Calculated properties

- Zn2GeTe4 [I-4]: DFT-PBEsol lowest optical phonon frequency at Γ (imaginary shown as negative) 52.90 1/cm
- LaYGaSi [F-43m]: OFR2 mean atomic volume 23.5 Å³/atom
- CaGeP2O8 [C2/m]: SevenNet-0 (machine-learned potential) ΔEf -2.35 eV/atom
- FePtNi [I4mm], +2.4% (110) biaxial strain, out-of-plane dimension fixed: DFT (LDA) average DOS within approximately ±0.2 eV of the Fermi level 0.896 states/eV per atom, avg. Fermi velocity vF 3.677 10⁵ m/s, near-EF spin polarization -40.12 %, max. atomic spin moment ms 2.675 Bohr magnetons, E(ε) − E(0) 21.47 meV/atom, half-trace of the in-plane stress tensor (compression negative) 11.38 GPa
- FePdAl2 [P4/mmm]: DFT (LDA) average DOS within approximately ±0.2 eV of the Fermi level 0.281 states/eV per atom, avg. Fermi velocity vF 4.895 10⁵ m/s
- Hf4CoPd [P4/mmm]: DFT-HSE06 mean atomic volume 19.0 Å³/atom
- ordered Mg0.5Cd0.5S0.25Te0.75 [Cm]: DFT-r2SCAN length of lattice vector a 14.86 Å, unit-cell edge length b 4.466 Å, length of lattice vector c 7.734 Å, density 4.528 g/cm³, mean nearest-neighbour distance 2.661 Å, cell angle beta (conventional cell) 100.4 °
- Ge3STe5 [P3m1], constrained to the Zr3STe5 lattice: r²SCAN+rVV10 (remark: without LO-TO splitting) ω_max(Γ) 254 1/cm
- rhombohedral silver fulminate (AgNCO): PBE0 calculated lowest direct bandgap 5.010 eV
- Zr2Ag3 [P4/nmm], biaxially strained by -1% in the (100) plane: DFT-PBEsol mean atomic volume 18.7 Å³/atom
- MgTa2O6 [C2/m]: MACE-MPA-0 (machine-learned potential) B0 107 GPa [experiment: MgTa2O6 (P42/mnm): bulk modulus 205.8 GPa (powder, high-pressure synchrotron X-ray diffraction)]
- Pb2CdSn2S5 [R-3m], biaxially strained by -1.5% in the (0001) plane: DFT-HSE06 calculated lowest direct bandgap 0.682 eV
- Rb3CuI2 [Immm]: LDA+U lowest optical phonon frequency at Γ (imaginary shown as negative) 33.28 1/cm
- NOClF4 [I4cm], P = 1.5 GPa: HSE06+D3 lowest optical phonon frequency at Γ (imaginary shown as negative) 36.36 1/cm
- Rh2ZnGe [P4/mmm]: PET-MAD-S 1.6 (machine-learned potential) lowest optical phonon frequency at Γ (imaginary shown as negative) 102.6 1/cm
- Y3Al2InN6 [C2/m], constrained to the Y3Sc2InN6 lattice: r²SCAN+D3(BJ)-ATM lowest optical phonon frequency at Γ (imaginary shown as negative) -314.1 1/cm, direction-averaged optical dielectric constant 7.719, orientationally averaged refractive index in the long-wavelength limit 2.778